Simulation summary

| Formula | Symmetry | Functional | Result | measured |
|---|---|---|---|---|
| beryllium manganese selenide Be$_{4}$MnSe$_{5}$ | I$\bar{4}$ | r2SCAN meta-GGA | energy separation to the next valence band of the same spin 0.00 eV | - |
| C$_{10}$H$_{17}$N$_{3}$O$_{6}$ | P$\bar{1}$ | r2SCAN+SOC | SOC-induced valence-band spin splitting 0.00 meV; valence-band linear Rashba/Dresselhaus spin-splitting coefficient 0.00 eV Å; conduction-electron spin splitting 0.00 meV; conduction band spin splitting parameter α$_{c}$ 0.00 eV Å | - |
| ZrTiZn$_{6}$ intermetallic | P$\bar{6}$m2 | r2SCAN meta-GGA | σ$_{abs}$/V for a small spherical nanoparticle in water at λ = 400–700 nm 16 μm²/μm³; σ$_{abs}$/V for a small spherical nanoparticle in water at λ = 700–1350 nm 5.2 μm²/μm³ | - |
| iron silicide Fe$_{3}$Si | Immm | r2SCAN meta-GGA | DOS(E$_{F}$) 0.51 per eV per atom | - |
| Y$_{6}$AlSe$_{3}$S$_{2}$ | C2/m | r2SCAN meta-GGA | reflectance (λ = 450 nm) 29 %; reflectance (λ = 550 nm) 36 %; reflectance (λ = 633 nm) 45 %; reflectance (λ = 650 nm) 46 % | - |
| TlSrI3 | Cmcm, orthorhombic | r2SCAN+rVV10 | average net Bader charge per Tl atom 0.64 e; average net Bader charge per Sr atom 1.54 e; average net Bader charge per I atom -0.73 e | - |
| Y2FePt4Si3 | P-4m2 | r2SCAN meta-GGA | yttrium 4d occupation number per atom 2.1; band center ε_4d − E$_{F}$ of occupied Y states -2.81 eV; iron 3d occupation number per atom 6.6; band center ε_3d − E$_{F}$ of occupied Fe states -3.17 eV; platinum 5d occupation number per atom 9.0; band center ε_5d − E$_{F}$ of occupied Pt states -4.41 eV | - |
| RhPd$_{2}$Sn$_{2}$ intermetallic | Cmc2$_{1}$ | r2SCAN meta-GGA | average net Bader charge per Rh atom -0.51 e; average net Bader charge per Pd atom -0.46 e; average net Bader charge per Sn atom 0.71 e | - |
| Sr$_{2}$Zn$_{3}$Al$_{2}$ intermetallic | C2/m | r2SCAN meta-GGA | cell volume per atom 23 Å3/atom | - |
| magnesium chromium rhodium boride Mg$_{2}$CrRh$_{5}$B$_{2}$ | P4/mbm | r2SCAN meta-GGA | d ln μ/d ln V of the magnetic moment μ 1.38; bulk modulus B 183 GPa | - |
| potassium nickel fluoride K$_{2}$NiF$_{4}$ | I4/mmm | r2SCAN+U | mean combined spin moment of each Ni atom and the polarization it induces 2 Bohr magnetons | - |
| Ag$_{5}$Zn$_{2}$Al$_{2}$ intermetallic | P$\bar{1}$ | r2SCAN meta-GGA | cell volume per atom 16 Å3/atom | - |
| Ag$_{3}$Zn$_{5}$ intermetallic | Cmmm | r2SCAN meta-GGA | cell volume per atom 15 Å3/atom | - |
| potassium copper manganese chloride K$_{3}$Cu$_{2}$MnCl$_{9}$ | P$\bar{3}$m1 | r2SCAN+U | saturation magnetization 0.10 T; spin polarization at the Fermi level 100 % | - |
| BaMg(CO3)2 | R-3 | r2SCAN meta-GGA | compression modulus 77 GPa | BaMg(CO3)2 (R-3c): bulk modulus = 66.2 GPa (single crystal, single-crystal X-ray diffraction in a diamond-anvil cell) |
| Ba2Ni2In3 | C2/m | r2SCAN meta-GGA | interband part of Im ε(ω) at a photon energy of 3 eV 10; interband part of Im ε(ω) at a photon energy of 5 eV 5.9 | - |